1. Mg₄Zn₃O₇ (R-3m, no. 166): LDA calculated smallest direct gap 2.133 eV
2. KNbO₃ (P4mm, no. 99), under biaxial strain of +1.5% in the (001) plane: GW (G0W0 from PBE) calculated smallest direct gap 3.291 eV
3. CsSnBrI₂ perovskite (P4/mmm, no. 123), under biaxial strain of +1.5% in the (001) plane: LAK calculated smallest direct gap 0.644 eV; vs experimental value: CsSnBrI2 (alloy, Pm-3m): band gap 1.41 eV (film, 295 K, diffuse reflectance)
4. ordered Sn₀.₁₂₅Ge₀.₈₇₅Se (Cm, no. 8): HSE06@PBE calculated smallest direct gap 1.351 eV
5. RbBr (Pm-3m, no. 221), under biaxial strain of +2% in the (001) plane: HSE06@PBE calculated smallest direct gap 5.558 eV; vs experimental value: unstrained RbBr (Fm-3m): optical gap 6.6 eV (lowest absorption peak)
6. ordered MoSe₀.₅S₁.₅ (P3m1, no. 156), under biaxial strain of +1.6% in the (0001) plane: rev-vdW-DF2 calculated smallest direct gap 1.106 eV
7. ordered GeS₀.₅Se₀.₂₅Te₀.₂₅ (Pm, no. 6): HSE06@PBE calculated smallest direct gap 0.524 eV
8. Cs₂TeBr₃I₃ (R3m, no. 160): HSE06@PBE calculated smallest direct gap 2.619 eV
9. ordered CdSn₀.₅Ge₀.₅O₃ (R3, no. 146), +2.4% biaxial strain in (0001), no Poisson relaxation: LDA calculated smallest direct gap 0.678 eV
10. LuYAl₂O₆ (Imm2, no. 44): HSE06 calculated smallest direct gap 6.164 eV
11. Mg₂TiSiO₆ (R3, no. 146): HSE06 calculated smallest direct gap 5.175 eV
12. CdZnNb₂S₇ (C2, no. 5), under biaxial strain of -1.5% in the (001) plane: PBE0@PBE calculated smallest direct gap 2.278 eV
13. GeIn3SbS7 (P3m1): LDA calculated smallest direct gap 0.771 eV
14. AlInO3 (R3c), +1.6% biaxial strain in the (0001) plane: HSE06@PBE calculated smallest direct gap 3.853 eV
15. Cu₂S (P4₃2₁2, no. 96), [110] axis strained uniaxially by +1%: r2SCAN calculated smallest direct gap 1.111 eV; vs experimental value: Cu2S (monoclinic low chalcocite, P21/c): smallest direct gap 1.47 eV (nanostructure, film, UV-visible reflectance)
16. MgCdHF₃ (Cmcm, no. 63): r2SCAN calculated smallest direct gap 5.196 eV
17. TaSbO₅ (Pm, no. 6), [010] axis strained uniaxially by +3.6%: GW (G0W0 from PBEsol) calculated smallest direct gap 2.438 eV
18. B₄NP₂As (Amm2, no. 38): r2SCAN calculated smallest direct gap 0.175 eV
19. MnAl₂O₄ spinel (Fd-3m, no. 227), -2.4% biaxial strain in (001), no Poisson relaxation: PBEsol calculated smallest direct gap 2.441 eV
20. Zn₆STe₅ (P-4m2, no. 115): HSE06@PBE calculated smallest direct gap 1.967 eV
21. Na₂TeO₄ (Fddd, no. 70): PBE0@PBE calculated smallest direct gap 4.877 eV
22. MgO (Pm-3n): PBE0 calculated smallest direct gap 5.162 eV; vs experimental value: MgO (rock-salt, Fm-3m): band gap 7.8 eV (approximate)
23. ordered GaSe₀.₇₅S₀.₂₅ (R3m, no. 160), under biaxial strain of -0.8% in the (0001) plane: PBE+D3(BJ) calculated smallest direct gap 1.101 eV
24. Nb2O5 (Cmmm), +2.4% uniaxial strain along [100], other dimensions held: HSE06@PBE calculated smallest direct gap 3.990 eV; vs experimental value: unstrained Nb2O5 (orthorhombic, Pbam): band gap 3.5 eV
25. Ge3Si3N8 (Pm), +1% uniaxial strain along [001], other dimensions held: PBEsol calculated smallest direct gap 3.103 eV
26. cubic SrTiO₃ (Pm-3m, no. 221), under biaxial strain of +0.8% in the (001) plane: PW91 calculated smallest direct gap 2.148 eV; vs experimental value: unstrained SrTiO3 (cubic perovskite, Pm-3m): smallest direct gap 3.75 eV
27. InAlAsP (Pmm2), on the lattice of InGaAsP: HSE06 calculated smallest direct gap 1.909 eV
28. ScAs₂AlO₆ (R3, no. 146), external pressure of 7.5 GPa: PBEsol calculated smallest direct gap 4.053 eV
29. ordered K₀.₅Li₀.₅TaO₃ (R3, no. 146): HSE06 calculated smallest direct gap 6.167 eV
30. Zn₃SeTe₂ (P3m1, no. 156): HSE06@PBE calculated smallest direct gap 1.529 eV
31. orthorhombic BaTiO₃, under biaxial strain of +3% in the (001) plane: mBJ calculated smallest direct gap 3.233 eV; vs experimental value: unstrained BaTiO3 (tetragonal, P4mm): smallest direct gap 3.05 eV (single crystal, 298 K, from k^2 extrapolation, optical absorption edge)
32. ordered Sn₀.₂₅Si₀.₂₅Ge₀.₅ (P-4m2, no. 115): MS2 calculated smallest direct gap 0.516 eV